## BaRu<sub>3</sub>O<sub>9</sub>(0 2 1) in P2<sub>1</sub>/m, no. 11
DFT (r2SCAN) results
work function: 5.4 eV

## epsilon-dititanium nitride(3 1 0) in P4<sub>2</sub>/mnm, no. 136
DFT (PBEsol) results
work function: 4.1 eV

## HfTa<sub>2</sub>Si<sub>6</sub>(0 1 0) in C222, no. 21
DFT (r2SCAN) results
work function: 3.7 eV

## L10 CrPt(1 0 0)
DFT (r2SCAN) results
work function: 4.4 eV

## Hf<sub>3</sub>AlN(1 3 0) in Cmcm, no. 63
r2SCAN+rVV10 results
work function: 4.0 eV

## Ca2LaIr in Pnma, (021) surface
r2SCAN+rVV10 results
work function: 2.7 eV

## ordered AuIn<sub>0.5</sub>Al<sub>0.5</sub>(0 0 1) in P2<sub>1</sub>/m, no. 11
DFT (r2SCAN) results
work function: 4.2 eV

## A15 trivanadium silicide(1 1 1) in Pm-3n, no. 223
DFT (r2SCAN) results
work function: 3.9 eV
experimental value: V3Si (A15 (beta-tungsten structure), Pm-3n): work function 4.4 eV ((001) face, previous measurement quoted)

## hcp scandium(10-13)
DFT (r2SCAN) results
work function: 3.1 eV
experimental value: Sc (P63/mmc): work function 3.5 eV

## FeB-type thorium monosilicide(0 0 1)
DFT (r2SCAN) results
work function: 3.1 eV

## Ag<sub>3</sub>CdIn(1 0 -3) in P2<sub>1</sub>/m, no. 11
DFT (r2SCAN) results
work function: 4.2 eV

## Li<sub>4</sub>Pr<sub>3</sub>Ge<sub>4</sub>(0 1 1) in Immm, no. 71
DFT (r2SCAN) results
work function: 3.2 eV

## Zr<sub>3</sub>TaN<sub>4</sub>(01-15) in R-3m, no. 166
DFT (r2SCAN) results
work function: 2.8 eV

## HfPdSi(1 1 2) in Pnma, no. 62
DFT (r2SCAN) results
work function: 4.4 eV

## MgZn2-type ZrTc<sub>2</sub>(10-10)
DFT (r2SCAN) results
work function: 3.8 eV

## ordered NiGe<sub>0.125</sub>Si<sub>0.875</sub>(1 1 -2) in P-1, no. 2, non-spin-polarized
DFT (r2SCAN) results
work function: 5.2 eV